First-principles data

Sr2AlNbO6 [Fm-3m] by HSE06+D3 => calculated VBM–CBM gap 4.7 eV
L21 Pd₂TiIn by vdW-DF3-opt2 => volume 16 Å³ per atom
double perovskite Cs2NaFeCl6 [Fm-3m] by HSE06+D3 => unit-cell parameter a 10.241 Å [observed: a = 10.278 Å (30 K, neutron powder diffraction)]
cubic FeV₂O₄ by r2SCAN+D3 (remark: D3 may have made this false) => volume 10 Å³ per atom [observed: volume = 10.79 Å³/atom (diffraction)]
W (tungsten) by HSE06+D3 => stiffness matrix element C33 638 GPa, stiffness matrix element C44 183 GPa, stiffness matrix element C66 183 GPa [observed: C44 = 151 GPa (bcc, single crystal, 298 K)]
spinel zinc manganite by SCAN (remark: without LO-TO splitting) => highest-frequency Γ mode without LO–TO splitting 675 1/cm [observed: highest zone-centre phonon = 679 cm⁻¹ (tetragonal spinel, ceramic, 300 K, micro-Raman scattering)]
spinel mercury chromium selenide by revPBE => site-resolved spin magnetic moment of Cr 2.90 Bohr magnetons [observed: ordered moment = 3 μB (for Cr, 2 K, saturation magnetization per Cr ion)]
fergusonite lanthanum niobate by PBE0 => ε(0) 24 [observed: static permittivity = 19.3 (ceramic, microwave frequency)]
Au (gold) by rVV10 => volume 19 Å³ per atom [observed: volume = 16.96 Å³/atom (diffraction)]
ZrAu₂ [I4/mmm] by r2SCAN (remark: in its own antiferromagnetic order) => magnetic moment per atom 0.0 Bohr magnetons per atom
helvine (Be₃Mn₄Si₃O₁₂S) by vdW-DF-cx => unit-cell parameter a 8.254 Å [observed: a = 8.294 Å (helvine)]
YCrO₄ (yttrium chromate(V)) [I4₁/amd] by PBE+U => rigidity modulus μ of the isotropic aggregate 45.5 GPa, orientation-averaged Young's modulus 121 GPa, Poisson's ratio of a randomly oriented polycrystal 0.335, stiffness matrix element C11 194 GPa, stiffness matrix element C12 60.6 GPa, stiffness matrix element C13 83.5 GPa